{"compound": "ordered Sn₀.₅Ge₀.₅F₄", "system": "freestanding sheet, at the lattice parameters of TiSnF₈", "method": "DFT-r2SCAN", "theoretical VBM–CBM gap [eV]": 4.63}
{"compound": "Ge₃IrLa", "space_group": "#107", "system": "under 6 GPa pressure", "method": "LDA (VWN)", "DOS near E_F (about ±0.2 eV) [states/eV per atom]": 0.312}
{"compound": "hcp Au", "space_group": "#194", "method": "DFT-PBE", "cell volume per atom [Å³ per atom]": 18.0, "experimental value": "volume 17.77 Å³/atom (diffraction)"}
{"compound": "GeSSe", "system": "freestanding sheet, at the lattice parameters of SnSSe", "method": "HSE03", "theoretical VBM–CBM gap [eV]": 0.84}
{"compound": "ordered Ge₀.₅Si₀.₅O₂", "space_group": "#150", "system": "uniaxial strain ∥ [0001]: +2%", "method": "revPBE+D3(BJ)", "E(ε) − E(0) [meV atom⁻¹]": 3.687, "uniaxial stress σ (positive in tension) [GPa]": 3.521}
{"compound": "CoFe₃Ni₅Pd₃", "space_group": "#25", "method": "DFT-r2SCAN", "magnetic moment [μB per atom]": 1.36}
{"compound": "ordered Na₁.₅Li₁.₅Sb", "space_group": "#156", "method": "WC", "theoretical direct band gap [eV]": 0.849}
{"compound": "Pt3NiGe2Si2", "space_group": "Pm", "method": "SevenNet-l3i5 (machine-learned potential)", "formation enthalpy [eV/atom]": -0.55}
{"compound": "CdGe₂O₇Sn", "space_group": "#5", "system": "uniaxial strain ∥ [100]: -1%", "method": "DFT-r2SCAN", "lattice parameter a [Å]": 6.843, "unit-cell edge length b [Å]": 8.699, "cell parameter along the c axis [Å]": 4.883, "crystallographic density D_x [g/cc]": 5.705, "average distance from each atom to its closest neighbor [Å]": 1.817, "min. O–1NN distance [Å]": 1.741}
{"compound": "Co3Ag", "space_group": "Pmmm", "system": "+1.5% biaxial strain in the (001) plane", "method": "DFT-PBE", "magnetic moment [μB per atom]": 1.26}
{"compound": "ordered Al₀.₅In₀.₅Sb₀.₆₂₅As₀.₃₇₅", "space_group": "#156", "method": "DFT-PBE", "cell volume per atom [Å³ per atom]": 30.7}
{"compound": "cubic La₂O₃", "method": "MACE-MPA-0 (machine-learned potential)", "cell volume per atom [Å³ per atom]": 18.5, "experimental value": "volume 18.62 Å³/atom (diffraction)"}
{"compound": "CoMg₂", "space_group": "#180", "method": "DFT-PBEsol", "magnetic moment [μB per atom]": 0.32}
{"compound": "AlAs₂Ga₂Sb", "space_group": "#8", "system": "+2% isotropic strain within the (001) plane", "method": "SCAN", "directionally averaged hole effective mass (harmonic mean) [mₑ]": 0.102}
{"compound": "ordered W₀.₅Mo₀.₅S₀.₅Se₁.₅", "space_group": "#31", "system": "-1% isotropic strain within the (010) plane", "method": "PBE+D3(BJ)", "d_max from W to its first coordination shell [Å]": 2.525, "ε_⊥ (normal to the (010) plane) [%]": 0.393}
{"compound": "N₂OTi₂", "space_group": "#36", "system": "-0.75% isotropic strain within the (010) plane", "method": "DFT-PBEsol", "remark": "doubtful", "directionally averaged hole effective mass (harmonic mean) [mₑ]": 1.878}
{"compound": "LiPbGe", "space_group": "P63/mmc", "method": "DFT (LDA)", "remark": "without LO-TO splitting", "highest phonon wavenumber at q = 0 (without LO–TO splitting) [1/cm]": 300}
{"compound": "Br₆GdLa", "system": "freestanding sheet, at the lattice parameters of GdYBr₆", "method": "DFT-PBE", "E_vac − E_CBM [eV]": 5.12}
{"compound": "O₃Sc₂", "space_group": "#167", "method": "DFT-PBE", "cell volume per atom [Å³ per atom]": 12.0, "experimental value": "O3Sc2 (Ia-3): volume 11.89 Å³/atom (296 K, diffraction)"}
{"compound": "ordered W₀.₅Mo₀.₅SSe", "system": "freestanding sheet, biaxial in-plane strain ε = +0.75%", "method": "DFT-PBE", "average distance from each atom to its closest neighbor [Å]": 2.463, "separation of the outermost nuclei along the surface normal [Å]": 3.363, "min. S–1NN distance [Å]": 2.423, "d_max from S to its first coordination shell [Å]": 2.427}
{"compound": "Al2PAs", "space_group": "Cc", "method": "GFN1-xTB (tight binding)", "cell volume per atom [Å³ per atom]": 21.4}
{"compound": "ordered ZrSi₀.₅Ge₀.₅", "space_group": "#31", "system": "-2% isotropic strain within the (001) plane", "method": "DFT-PBEsol", "DOS near E_F (about ±0.2 eV) [states/eV per atom]": 0.262, "E(ε) − E(0) [meV atom⁻¹]": 14.32, "average in-plane stress (tensile positive) [GPa]": -6.666}
{"compound": "Cr₂MgO₄", "space_group": "#36", "system": "uniaxial strain ∥ [001]: +1%", "method": "DFT-PBE", "remark": "doubtful", "directionally averaged hole effective mass (harmonic mean) [mₑ]": 8.622}
{"compound": "CuLiS", "space_group": "#111", "method": "PBE0", "theoretical VBM–CBM gap [eV]": 2.81, "experimental value": "CuLiS (phase not stated): optical gap 2.5 eV (forbidden direct transition assumed, sputtered film, optical transmission and reflection)"}
{"compound": "ordered Mg₀.₂₅Cd₀.₂₅Zn₀.₅S", "space_group": "#156", "system": "under biaxial strain of +2% in the (0001) plane, other dimensions fixed", "method": "DFT-PBEsol", "softest optical mode frequency at q = 0 (negative if unstable) [1/cm]": 43.81}
{"compound": "STi", "space_group": "#194", "system": "uniaxial ε_[0001] = +1.6%, ε_⊥ = 0", "method": "DFT-PBEsol", "average distance from each atom to its closest neighbor [Å]": 2.467, "min. S–1NN distance [Å]": 2.467, "d_max from S to its first coordination shell [Å]": 2.467}
{"compound": "Ge₄Ni₄Pd₃Si", "space_group": "#107", "method": "DFT-r2SCAN", "DOS near E_F (about ±0.4 eV) [states/eV per atom]": 0.389}
{"compound": "O₂Zr", "space_group": "#137", "system": "uniaxial strain ∥ [110]: -1.5%", "method": "GW (G0W0@PBE)", "theoretical VBM–CBM gap [eV]": 5.58, "experimental value": "unstrained O2Zr (tetragonal, P42/nmc): band gap 5.8 eV"}
{"compound": "O₈TiV₃", "space_group": "#10", "system": "-2.25% isotropic strain within the (001) plane", "method": "CHGNet 0.3.0 (machine-learned potential)", "E(ε) − E(0) [meV atom⁻¹]": 5.789, "average in-plane stress (tensile positive) [GPa]": -3.820}
{"compound": "ordered In₀.₅Ga₀.₅Se", "space_group": "#160", "system": "uniaxial strain ∥ [11̄00]: +4.5%", "method": "PET-OMAD-S+D3(BJ) (machine-learned potential)", "cell volume per atom [Å³ per atom]": 25.4}
{"compound": "Cl₆CuRb₂Zn", "space_group": "#164", "method": "SevenNet-l3i5 (machine-learned potential)", "cell volume per atom [Å³ per atom]": 26.4}
{"compound": "Ba₂O₆SSr", "space_group": "#225", "method": "DFT-PBEsol", "crystallographic density D_x [g/cc]": 6.048, "average distance from each atom to its closest neighbor [Å]": 2.002, "lattice parameter a [Å]": 8.136, "average nearest-neighbor distance at the 6-coordinate S site [Å]": 1.694}